Within GW (G₀W₀@LDA), galena (lead monosulfide) [Fm-3m, cubic] is found to have a calculated VBM–CBM gap of 0.87 eV. In the lab, PbS (Fm-3m) shows a band gap of 0.41 eV (direct).
ScBAs2 [Cm, monoclinic] was studied in DFT (LDA), where its calculated VBM–CBM gap equals 0.00 eV.
Within DFT-r2SCAN, ZrS2 [P42/nmc] is found to have a calculated VBM–CBM gap of 1.14 eV. In the lab, ZrS2 (P-3m1) shows a band gap of 1.68 eV (n-type).
Within DFT-PBEsol, Si [C2/m] (+1.6% biaxial strain in the (001) plane, other dimensions held) (remark: doubtful: the gap is so narrow that the bands may be crossed or inverted) is found to have a calculated VBM–CBM gap of 0.12 eV. Experimentally, unstrained Si (cubic, Fd-3m) has a band gap of 1.12 eV (298 K).
Within DFT-PBEsol, GeSiCSn [R3m, rhombohedral] (sheared by +1.5% between the [1-100] and [11-20] axes) is found to have a calculated VBM–CBM gap of 0.00 eV.
Within DFT-PBEsol, Zn2SnO4 [Pbam] is found to have a calculated VBM–CBM gap of 1.18 eV.
Within DFT-PBEsol, HfSnO4 [P4/mmm, tetragonal] is found to have a calculated VBM–CBM gap of 0.78 eV.
Within HSE06@PBE, Rb3NbO8 [I-42m, tetragonal] is found to have a calculated VBM–CBM gap of 5.10 eV.
Within HSE06@PBE, Ga2AlN3 [R3, rhombohedral] (-1.2% equibiaxial strain in (0001)) is found to have a calculated VBM–CBM gap of 3.77 eV. As measured, Ga2AlN3 (alloy, P63mc) has a band gap of 4.09 eV (film, photoluminescence peak).
Within DFT-HSE06, cubic strontium titanium trioxide [Pm-3m, cubic] (-1% uniaxial strain parallel to [110]) is found to have a calculated VBM–CBM gap of 3.33 eV. When unstrained SrTiO3 (perovskite, Pm-3m) is measured, the band gap is 3.1 eV (indirect).
chloromagnesite (anhydrous magnesium chloride) was studied in HSE03, where its calculated VBM–CBM gap equals 6.75 eV. When it is measured, the band gap is 9.2 eV.
Within DFT-PBEsol, ordered In0.8Al0.2As [I-4m2, tetragonal] (-2.4% uniaxial strain parallel to [100]) is found to have a calculated VBM–CBM gap of 0.00 eV.